DFT results

Compound & Space group & Case & Theory & Volume [Å3/atom] & observed \\
\hline
Sr2LuPO6 & Fm-3m & started as Fm-3m & DFT (PBEsol) & 12 & - \\
TiAlC2 & P4/mmm & - & BEEF-vdW & 10 & - \\
magnesium telluride & Fm$\bar{3}$m & - & DFT (PBEsol) & 26 & MgTe (P63mc): volume = 33.00 Å³/atom (diffraction) \\
Au5Ag & P-62m & - & DFT (PBEsol) & 17 & - \\
SnPb$_{2}$CaTe$_{4}$ & P2/m & - & DFT (PBEsol) & 32 & - \\
KNaS & P4/nmm & - & DFT (PBEsol) & 25 & - \\
Ca2LuWO6 & C2/m & - & PET-OMAD-S (machine-learned potential) & 13 & - \\
NbTaSi$_{2}$As$_{2}$ & P4mm & - & WC & 16 & - \\
Ti$_{2}$CaSrO$_{6}$ & Imm2 & - & MACE-MPA-0 (machine-learned potential) & 12 & - \\
Lu$_{3}$LaS$_{4}$F$_{4}$ & Imm2 & - & vdW-DF-cx & 17 & - \\
B1 magnesium selenide & - & - & PET-OMAD-S (machine-learned potential) & 20 & - \\
Cu$_{3}$Rh$_{2}$IrMg$_{6}$ & C2/m & - & r2SCAN meta-GGA & 15 & - \\
RuRh2Al4 & Cmmm & - & DFT (PBEsol) & 15 & - \\
Ag$_{2}$IrPd$_{5}$ & P2/m & - & HSE06 hybrid DFT & 15 & - \\
barium hexafluoroiridate(IV) & R$\bar{3}$m & -0.75% (11$\bar{2}$0) biaxial strain & SevenNet-l3i5 (machine-learned potential) & 15 & unstrained BaIrF6 (R-3): volume = 14.38 Å³/atom (293 K, diffraction) \\
Ga2Al3As5 & Cm & -0.8% uniaxial strain along [100] & GFN1-xTB (tight binding) & 23 & - \\
Cu2Al & C2/m & - & DFT (PBEsol) & 12 & - \\
PbCd5Se6 & R3 & - & HSE06 hybrid DFT & 31 & - \\
IrNiSi4 & P4/mmm & - & OFR2 & 14 & - \\
Ta2NbWRu2 & Cmmm & at 15 GPa & r2SCAN+SOC & 15 & - \\
Ba$_{4}$AsSe$_{2}$F & P2/m & - & HSE06 hybrid DFT & 35 & - \\
YAu & Cmcm & - & PET-OMAD-S (machine-learned potential) & 23 & YAu (Pm-3m): volume = 22.54 Å³/atom (diffraction) \\
NiRhZn$_{4}$ & I4/mmm & - & PET-OMat-S (machine-learned potential) & 16 & - \\
Al$_{2}$RhRu & Fm$\bar{3}$m & - & DFT (PBEsol) & 13 & - \\